Computed values

Q: What does PBEsol give for AgRhO2 (R-3m)?
A: The D_calc is 8.421 g/cm3, the ⟨dNN⟩ is 2.185 Å, the cell parameter a is 2.989 Å, the c-axis length is 18.56 Å and the mean distance between the silver site and the 6 closest atoms is 2.670 Å.
As measured, it has a = 3.069, c = 18.591 Å (powder X-ray diffraction).

Q: What does PBEsol give for TiRuPtSi2 (I-4m2)?
A: The D_calc is 8.905 g/cm3, the ⟨dNN⟩ is 2.441 Å, the cell parameter a is 3.904 Å, the c-axis length is 9.794 Å and the mean distance between the titanium site and the 16 closest atoms is 3.057 Å.

Task: estimate the PBEsol result for VGeSi (I4mm).
Answer: D_calc 6.275 g/cm3, ⟨dNN⟩ 2.577 Å, cell parameter a 3.177 Å, c-axis length 7.954 Å and mean distance between the vanadium site and the 10 closest atoms 2.610 Å

Task: estimate the PBEsol result for Ag2Sn (R-3m).
Answer: D_calc 9.512 g/cm3, ⟨dNN⟩ 2.872 Å, cell parameter a 3.133 Å, c-axis length 20.61 Å and mean distance between the tin site and the 12 closest atoms 3.049 Å

Q: What does r2SCAN give for HfWCN (P3m1)?
A: The D_calc is 14.42 g/cm3, the ⟨dNN⟩ is 2.213 Å, the cell parameter a is 2.987 Å, the c-axis length is 5.788 Å and the mean distance between the tungsten site and the 6 closest atoms is 2.183 Å.

Q: What does PBEsol give for β-mercuric sulfide (F-43m)?
A: The D_calc is 7.566 g/cm3, the ⟨dNN⟩ is 2.550 Å, the cell parameter a is 5.889 Å and the mean distance between the sulfur site and the 4 closest atoms is 2.550 Å.
In the lab, HgS (F-43m) shows a density of 7.7 g/cm³ (black, cubic, 298 K) and a = 5.852 Å (sphalerite, 298 K).

Task: estimate the PBEsol result for ordered Mg0.5Zn0.5Se (Cm).
Answer: D_calc 4.239 g/cm3, ⟨dNN⟩ 2.476 Å, cell parameter a 15.10 Å, cell length b 4.086 Å, c-axis length 7.109 Å and conventional-cell β 117.8 degrees

Q: What does r2SCAN give for KTaSe3 (Pm-3m)?
A: The D_calc is 5.774 g/cm3, the ⟨dNN⟩ is 2.753 Å, the cell parameter a is 5.084 Å and the mean distance between the selenium site and the 2 closest atoms is 2.542 Å.

Q: What does PBEsol give for cubic zinc(II) selenide (+3% biaxial strain in the (110) plane)?
A: The D_calc is 5.170 g/cm3, the ⟨dNN⟩ is 2.457 Å, the minimum first-shell distance around Se is 2.457 Å, the longest Se bond length in the first coordination shell is 2.485 Å and the out-of-plane strain ε⊥ for the (110) orientation is -2.051 %.
In experiments on unstrained ZnSe (F-43m), the density is 5.266 g/cm³.

Q: What does PBEsol give for wurtzite CdS (P63mc)?
A: The D_calc is 4.833 g/cm3, the ⟨dNN⟩ is 2.525 Å, the cell parameter a is 4.130 Å, the c-axis length is 6.720 Å and the mean distance between the cadmium site and the 4 closest atoms is 2.526 Å.
When it is measured, the density is 4.8 g/cm³ (hexagonal) and a = 4.135, c = 6.749 Å (wurtzite, from (10-10) surface unit mesh, LEED intensity analysis).

Q: What does PBEsol give for ordered AlAs0.5P0.5 (P-4m2)?
A: The D_calc is 3.065 g/cm3, the ⟨dNN⟩ is 2.400 Å, the average distance from As to its 4 nearest neighbors is 2.442 Å and the average distance from P to its 4 nearest neighbors is 2.386 Å.

Q: What does PBEsol give for MgZn3O4 (Pm-3m)?
A: The D_calc is 6.135 g/cm3, the ⟨dNN⟩ is 2.127 Å, the cell parameter a is 4.254 Å, the average distance from Mg to its 6 nearest neighbors is 2.127 Å and the average distance from Zn to its 6 nearest neighbors is 2.127 Å.

Task: estimate the r2SCAN result for CaSnF6 (Fm-3m).
Answer: D_calc 3.008 g/cm3, ⟨dNN⟩ 2.009 Å, cell parameter a 8.445 Å and mean distance between the tin site and the 6 closest atoms 1.974 Å

Task: estimate the r2SCAN result for Nb3Sb (Pm-3n).
Answer: D_calc 9.045 g/cm3, ⟨dNN⟩ 2.717 Å, cell parameter a 5.278 Å and mean distance between the antimony site and the 12 closest atoms 2.951 Å
In experiments on it, the density is 9.126 g/cm³ (β-W) and a = 5.263 Å (β-W).

Q: What does PBEsol give for SrMg2Bi2 (P-3m1)?
A: The D_calc is 5.867 g/cm3, the ⟨dNN⟩ is 3.026 Å, the cell parameter a is 4.792 Å, the c-axis length is 7.889 Å and the mean distance between the strontium site and the 6 closest atoms is 3.400 Å.

Q: What does PBEsol give for NaCuSi (P6_3/mmc)?
A: The D_calc is 3.246 g/cm3, the ⟨dNN⟩ is 2.565 Å, the cell parameter a is 3.932 Å, the c-axis length is 8.760 Å and the mean distance between the sodium site and the 12 closest atoms is 3.154 Å.

Q: What does PBEsol give for wurtzite cadmium telluride?
A: The D_calc is 5.799 g/cm3, the ⟨dNN⟩ is 2.814 Å, the cell parameter a is 4.591 Å, the c-axis length is 7.529 Å and the minimum Cd–neighbor distance d_min is 2.814 Å.
In experiments on it, the density is 5.9 g/cm³ (wurtzite, 300 K) and a = 4.58, c = 7.5 Å (wurtzite).

Q: What does PBEsol give for hcp Mg (P63/mmc)?
A: The D_calc is 1.794 g/cm3, the ⟨dNN⟩ is 3.162 Å, the cell parameter a is 3.175 Å, the c-axis length is 5.152 Å and the mean distance between the magnesium site and the 12 closest atoms is 3.169 Å.
When it is measured, the density is 1.74 g/cm³ (cast) and a = 3.209, c = 5.209 Å (hcp, 300 K).

Task: estimate the PBEsol result for ordered AlSb0.75As0.25 (P-43m).
Answer: D_calc 4.117 g/cm3, ⟨dNN⟩ 2.567 Å, cell parameter a 6.046 Å, average distance from As to its 4 nearest neighbors 2.514 Å and average distance from Sb to its 4 nearest neighbors 2.655 Å

Q: What does PBEsol give for ordered Sc0.5Ga0.5N (P3m1)?
A: The D_calc is 4.645 g/cm3, the ⟨dNN⟩ is 1.984 Å, the cell parameter a is 3.358 Å, the c-axis length is 5.223 Å and the mean distance between the gallium site and the 4 closest atoms is 1.996 Å.

Task: estimate the PBEsol result for GaAl2P2Sb (I-4m2).
Answer: D_calc 3.692 g/cm3, ⟨dNN⟩ 2.433 Å, cell parameter a 4.021 Å, c-axis length 17.10 Å and mean distance between the antimony site and the 4 closest atoms 2.603 Å

Task: estimate the r2SCAN result for NbVB (P3m1).
Answer: D_calc 6.548 g/cm3, ⟨dNN⟩ 2.160 Å, cell parameter a 3.074 Å, c-axis length 4.792 Å and mean distance between the boron site and the 6 closest atoms 2.184 Å

Task: estimate the PBEsol result for Ge5C (I-4m2).
Answer: D_calc 5.530 g/cm3, ⟨dNN⟩ 2.264 Å, cell parameter a 3.739 Å, c-axis length 16.12 Å and mean distance between the carbon site and the 4 closest atoms 2.141 Å

Q: What does PBEsol give for Ca3MgO4 (Pm-3m)?
A: The D_calc is 3.408 g/cm3, the ⟨dNN⟩ is 2.333 Å, the cell parameter a is 4.666 Å, the average distance from Ca to its 6 nearest neighbors is 2.333 Å and the average distance from Mg to its 6 nearest neighbors is 2.333 Å.

Task: estimate the r2SCAN result for ZnCSe3 (R-3c).
Answer: D_calc 5.097 g/cm3, ⟨dNN⟩ 2.013 Å, cell parameter a 6.099 Å, c-axis length 19.07 Å and mean first-shell distance at the Se site 1.851 Å

Task: estimate the PBEsol result for BeCdZnTe3 (P3m1).
Answer: D_calc 5.641 g/cm3, ⟨dNN⟩ 2.562 Å, cell parameter a 4.270 Å, c-axis length 10.62 Å and mean distance between the cadmium site and the 4 closest atoms 2.757 Å

Task: estimate the PBEsol result for ordered Ga0.5Al0.5N (I-42d).
Answer: D_calc 4.744 g/cm3, ⟨dNN⟩ 1.906 Å, cell parameter a 4.434 Å, c-axis length 8.883 Å and mean distance between the nitrogen site and the 4 closest atoms 1.921 Å

Q: What does PBEsol give for HfNbC2 (P4/mmm) (1 + 1 superlattice)?
A: The D_calc is 10.60 g/cm3, the ⟨dNN⟩ is 2.254 Å, the cell parameter a is 3.204 Å, the c-axis length is 4.507 Å, the average distance from Hf to its 6 nearest neighbors is 2.261 Å and the average distance from Nb to its 6 nearest neighbors is 2.261 Å.

Task: estimate the PBEsol result for B2 PdCu (+2% uniaxial strain along [110]).
Answer: D_calc 10.80 g/cm3, ⟨dNN⟩ 2.560 Å, minimum first-shell distance around Cu 2.560 Å, longest Cu bond length in the first coordination shell 2.582 Å and average transverse strain -0.709 %

Task: estimate the PBEsol result for Rb2IF (P4/mmm).
Answer: D_calc 3.333 g/cm3, ⟨dNN⟩ 3.403 Å, average distance from I to its 6 nearest neighbors 3.404 Å and average distance from F to its 6 nearest neighbors 3.404 Å

Task: estimate the PBEsol result for antifluorite sodium selenide (Fm-3m) (-1% biaxial strain in the (110) plane).
Answer: D_calc 2.698 g/cm3, ⟨dNN⟩ 2.912 Å, minimum first-shell distance around Se 2.912 Å, longest Se bond length in the first coordination shell 2.934 Å and out-of-plane strain ε⊥ for the (110) orientation 0.675 %
Experimentally, unstrained Na2Se (Fm-3m) has a density of 2.62 g/cm³ (298 K).

Q: What does PBEsol give for AgNO3 (silver(I) nitrate) (R-3c)?
A: The D_calc is 4.439 g/cm3, the ⟨dNN⟩ is 1.496 Å, the cell parameter a is 5.091 Å, the c-axis length is 16.98 Å and the mean distance between the silver site and the 6 closest atoms is 2.407 Å.
In the lab, AgNO3 (R-3c) shows a = 5.168, c = 16.903 Å (calcite type, 423 K). In the lab, AgNO3 (Pbca) shows a density of 4.35 g/cm³ (298 K).